Calculated properties

SnNb2O6 (C2/c), Zr substituting for Nb, 25% Zr by optB86b-vdW (remark: doubtful: the moment doesn't fit the electron count, so bands are partly filled on this k-mesh) → total spin magnetic moment of the cell 0.875 μ_B, maximum spin magnetic moment on a single atom 0.285 μ_B
indium hafnium selenide (In<sub>2</sub>HfSe<sub>3</sub>) (P2<sub>1</sub>/m, no. 11) by MGGAC → calculated band-gap energy 0.4 eV
calcium tin oxide (Ca<sub>2</sub>SnO<sub>4</sub>) (Pbam, no. 55) by DFT-HSE06 → calculated widest DOS gap near the Fermi level E<sub>F</sub> 4.498 eV, calculated electronic gap between occupied and empty levels 4.498 eV [experiment: band gap = 5.05 eV]
Bi2O3 (Pbcn), (010) surface, 10.4 Å film by MACE-MPA-0 (machine-learned potential) → γ<sub>surf</sub> 0.3 J/m²
tantalum niobium germanide (TaNb<sub>2</sub>Ge<sub>2</sub>) (P4/mbm, no. 127), (100) facet, 3.4 Å thin film by DFT-HSE06 → work function Φ 4.3 eV
barium palladium gold germanide (Ba<sub>2</sub>Pd<sub>4</sub>AuGe<sub>3</sub>) (P-4m2, no. 115) by DFT (LDA) → density of electronic states g(E) within roughly 0.4 eV on either side of the Fermi level 0.545 states/eV per atom
silver copper oxide (AgCuO<sub>2</sub>) (P2<sub>1</sub>/c, no. 14), (010) facet, 4.9 Å thin film by PET-OMat-S (machine-learned potential) → γ<sub>surf</sub> 0.8 J/m²
intermetallic Ni<sub>9</sub>InSn<sub>2</sub> (P4/mmm, no. 123), neutral vacancy on the In sublattice, 48-atom host supercell by DFT-r2SCAN → density of electronic states g(E) within roughly 0.4 eV on either side of the Fermi level 0.754 states/eV per atom, spin polarization near E<sub>F</sub> -37.46 %, total spin magnetic moment of the cell 7.804 μ_B, maximum spin magnetic moment on a single atom 0.536 μ_B
CsAlC2O6 (R-3), neutral Ar interstitial, 40-atom cell by revPBE0 → calculated widest DOS gap near the Fermi level E<sub>F</sub> 7.339 eV, calculated electronic gap between occupied and empty levels 7.339 eV
Cd6Te3S2Se (Cm) by DFT-PBEsol → directionally averaged hole effective mass (harmonic mean) 0.170 m₀, ΔH<sub>mix</sub> relative to Cd<sub>6</sub>S<sub>5</sub>Se (Cm) and Cd<sub>6</sub>Te<sub>5</sub>Se (Cm) 17.36 meV/atom
Ba3V2O8 (R-3m), P substituting for O (5-fold site), 3.12% P by r2SCAN0 → calculated widest DOS gap near the Fermi level E<sub>F</sub> 2.715 eV, calculated electronic gap between occupied and empty levels 2.715 eV, total spin magnetic moment of the cell 1 μ_B, maximum spin magnetic moment on a single atom 0.430 μ_B [experiment: undoped Ba3V2O8 (R-3m): optical gap = 3.57 eV (powder, diffuse reflectance edge)]
mercury zinc tin antimonide (HgZnSn<sub>2</sub>Sb<sub>4</sub>) (I-4, no. 82), Sn-site Fe (site 2 of 2), 1/8 substitution by r2SCAN+rVV10 → total spin magnetic moment of the cell 4.004 μ_B, maximum spin magnetic moment on a single atom 3.398 μ_B
Sc2InS (R-3m) by MACE-MPA-0 (machine-learned potential) → cell volume per atom 21 Å3/atom
intermetallic Mg<sub>8</sub>Pt<sub>2</sub>Bi<sub>3</sub>(100) (Cmmm, no. 65), 13.4 Å thin film by DFT-HSE06 (remark: doubtful: it includes the strain energy of another functional's geometry) → γ<sub>surf</sub> 0.5 J/m²
cadmium lead sulfide (Cd<sub>3</sub>PbS<sub>4</sub>) (Pm-3m, no. 221) by DFT-HSE06 → density of electronic states g(E) within roughly 0.4 eV on either side of the Fermi level 0.077 states/eV per atom
Ag<sub>2</sub>TlAsS<sub>4</sub>(010) (I222, no. 23), 10.2 Å thin film by HISS → calculated E<sub>g</sub> (direct) 2.615 eV
NbSnPt2S8 (C2/m) by rVV10 → density of electronic states g(E) within roughly 0.4 eV on either side of the Fermi level 0.242 states/eV per atom
magnesium lead sulfide (MgPb<sub>2</sub>S<sub>3</sub>) (P-3m1, no. 164) by DFT-PBEsol → directionally averaged hole effective mass (harmonic mean) 0.225 m₀, Voigt–Reuss–Hill shear modulus 32.63 GPa, VRH Young's modulus 83.85 GPa, C<sub>11</sub> 99.66 GPa, C<sub>12</sub> 42.07 GPa
Mg2LaCd3 (Amm2) by BLYP (remark: doubtful: it includes the strain energy of another functional's geometry) → formation enthalpy -0.2 eV per atom
Sc5SiSeS3 (Cm) by DFT-r2SCAN → cell volume per atom 19 Å3/atom
intermetallic IrIn<sub>3</sub>(010) (Pnma, no. 62), 4.2 Å thin film by DFT-HSE06 → calculated band-gap energy 0.0 eV [experiment: bulk IrIn3 (P42/mnm): band gap = 0 eV (metallic, no gap)]
Sc5Si3 (I4/mcm), (101) surface, 11.9 Å film by DFT-HSE06 → work function Φ 3.4 eV
intermetallic CeIrIn<sub>5</sub> (P4/mmm, no. 123) by DFT-PBEsol → unit cell dimension a 4.650 Å, cell parameter along the c axis 7.400 Å [experiment: a = 4.674, c = 7.501 Å (single crystal, single-crystal diffraction)]
Hf5S6Se2Te2 (Cm) by r2SCAN+D3(BJ) → unit cell dimension a 22.74 Å, lattice parameter b 3.723 Å, cell parameter along the c axis 9.191 Å
strontium indium nitride (SrIn<sub>2</sub>N<sub>2</sub>) (P6<sub>3</sub>/mmc, no. 194) by PET-MAD-S 1.6+D3(BJ) (machine-learned potential) → C<sub>44</sub> 39.49 GPa, isotropic Poisson ratio (VRH) 0.258, speed of sound (longitudinal, polycrystalline) 5.114 km/s, v<sub>t</sub> (polycrystal) 2.921 km/s, Θ<sub>D</sub> (elastic) 372.7 K
intermetallic W<sub>5</sub>RuIr<sub>4</sub>(101) (P4/mmm, no. 123), 10.9 Å thin film by DFT-r2SCAN → mean nearest-neighbor separation 2.641 Å, separation of the film's two opposite outermost atomic planes 10.09 Å, minimum nearest-neighbour distance 2.537 Å
Mg4ZnCdO6 (C2) by DFT-PBEsol → formation enthalpy -2.3 eV per atom
intermetallic MgTi<sub>2</sub>Pt<sub>2</sub> (P4/mbm, no. 127) by r2SCAN+SOC → cell volume per atom 17 Å3/atom
GaAlSeS (P-3m1, no. 164), atomically thin sheet, number of layers: 2 by HSE06+D3 → E<sub>vac</sub> − E<sub>CBM</sub> 4.2 eV
CaPb<sub>2</sub>O<sub>2</sub>Cl<sub>2</sub> (C2/m, no. 12) by r2SCAN+rVV10 → cell volume per atom 22 Å3/atom
iron rhodium germanide (FeRh<sub>2</sub>Ge) (I4/mmm, no. 139), (100) facet, 7.9 Å thin film by DFT (LDA) → density of electronic states g(E) within roughly 0.2 eV on either side of the Fermi level 1.078 states/eV per atom, spin polarization near E<sub>F</sub> -42.94 %, maximum spin magnetic moment on a single atom 3.050 μ_B
intermetallic LaIrZn (Pnma, no. 62), neutral vacancy on the Zn sublattice, 24-atom simulation cell, with respect to the elemental phases by DFT-r2SCAN → E<sub>form</sub> 1.4 eV